DFT results

tetragonal GeSi2 (space group I41/amd, no. 141) by PBEsol (remark: without LO-TO splitting) -> highest-frequency Γ mode without LO–TO splitting 482 cm⁻¹
tetragonal MoPd8 (space group I4/mmm, no. 139) by r2SCAN (remark: without LO-TO splitting) -> highest-frequency Γ mode without LO–TO splitting 213 cm⁻¹
NaBaZr2O6 (space group P4/mmm) by PBEsol (remark: without LO-TO splitting) -> highest-frequency Γ mode without LO–TO splitting 745 cm⁻¹
TiNbP2 (space group P-3m1), on the lattice of TiWP2 by r2SCAN (remark: without LO-TO splitting) -> highest-frequency Γ mode without LO–TO splitting 421 cm⁻¹
tetragonal Na2S4SnSr (space group I-42m, no. 121) by PBEsol+D3 (remark: without LO-TO splitting) -> highest-frequency Γ mode without LO–TO splitting 343 cm⁻¹
tetragonal AlBiHf (space group P4/nmm, no. 129) by HSE06 (remark: without LO-TO splitting) -> highest-frequency Γ mode without LO–TO splitting 273 cm⁻¹
trigonal CdPbS3Sn (space group P3m1, no. 156), +1.5% biaxial strain parallel to (0001), zero out-of-plane strain by SevenNet-0 (machine-learned potential) (remark: without LO-TO splitting) -> highest-frequency Γ mode without LO–TO splitting 235 cm⁻¹
tetragonal BMo, +1.6% (100) biaxial strain by MACE-MPA-0 (machine-learned potential) (remark: without LO-TO splitting) -> highest-frequency Γ mode without LO–TO splitting 646 cm⁻¹
monoclinic Cu2MgSn2 (space group C2/m, no. 12) by MACE-MPA-0 (machine-learned potential) (remark: without LO-TO splitting) -> highest-frequency Γ mode without LO–TO splitting 217 cm⁻¹
trigonal As2In3S (space group P-3m1, no. 164) by PBEsol (remark: without LO-TO splitting) -> highest-frequency Γ mode without LO–TO splitting 182 cm⁻¹
tetragonal Cs2SnSrTe4 (space group I-42m, no. 121) by PET-MAD-S 1.6 (machine-learned potential) (remark: without LO-TO splitting) -> highest-frequency Γ mode without LO–TO splitting 179 cm⁻¹
MgCuZnCdSe4 (space group I-4), at 2 GPa by PBEsol (remark: without LO-TO splitting) -> highest-frequency Γ mode without LO–TO splitting 292 cm⁻¹
Tl2Ga2S3Te (space group P3m1), at 1 GPa by LDA (remark: without LO-TO splitting) -> highest-frequency Γ mode without LO–TO splitting 281 cm⁻¹
Pb2MnTeO6 (space group Fm-3m) by r2SCAN (remark: not the ground state; without LO-TO splitting) -> highest-frequency Γ mode without LO–TO splitting 691 cm⁻¹
tetragonal AsCuS2Sc2 (space group I-4m2, no. 119) by LDA (remark: without LO-TO splitting) -> highest-frequency Γ mode without LO–TO splitting 373 cm⁻¹
W (space group Pm-3n) by EAM (force field) (remark: without LO-TO splitting) -> highest-frequency Γ mode without LO–TO splitting 183 cm⁻¹
rhombohedral AgAl4 (space group R-3m, no. 166) by r2SCAN (remark: without LO-TO splitting) -> highest-frequency Γ mode without LO–TO splitting 342 cm⁻¹
hexagonal Sb2Te, +2% (0001) biaxial strain by rVV10 (remark: without LO-TO splitting) -> highest-frequency Γ mode without LO–TO splitting 155 cm⁻¹ [lab value: Sb2Te (P-3m1): highest zone-centre phonon = 162 cm⁻¹ (film, Raman at room temperature)]
tetragonal HfPt4 (space group I4/m, no. 87), keeping the VPt4 lattice by SevenNet-l3i5 (machine-learned potential) (remark: without LO-TO splitting) -> highest-frequency Γ mode without LO–TO splitting 182 cm⁻¹
infinite-layer CuO2Sr (space group P4/mmm, no. 123), [110], [001] shear strain component = +6.75% by r2SCAN (remark: without LO-TO splitting) -> highest-frequency Γ mode without LO–TO splitting 514 cm⁻¹ [lab value: unstrained CuO2Sr (Cmcm): highest zone-centre phonon = 580 cm⁻¹ (single crystal, polarized far-infrared reflectivity fit)]
rhombohedral As5BGa4 (space group R3m, no. 160), ε_[11-20] = +1%, uniaxial by MACE-MPA-0 (machine-learned potential) (remark: without LO-TO splitting) -> highest-frequency Γ mode without LO–TO splitting 428 cm⁻¹
rhombohedral GeTe, [0001], [1-100] shear strain component = +2.25% by HSE06 (remark: doubtful: the differences between the cells may be largely numerical noise or rounding; without LO-TO splitting) -> highest-frequency Γ mode without LO–TO splitting 157 cm⁻¹ [lab value: unstrained GeTe (rhombohedral ferroelectric, R3m): highest zone-centre phonon = 127 cm⁻¹ (Raman scattering)]
wurtz-stannite CdCu2S4Si by HSE06 (remark: without LO-TO splitting) -> highest-frequency Γ mode without LO–TO splitting 531 cm⁻¹
CsCl-type AlCo, [001], [110] shear strain component = +1.5% by PET-OMat-S (machine-learned potential) (remark: without LO-TO splitting) -> highest-frequency Γ mode without LO–TO splitting 337 cm⁻¹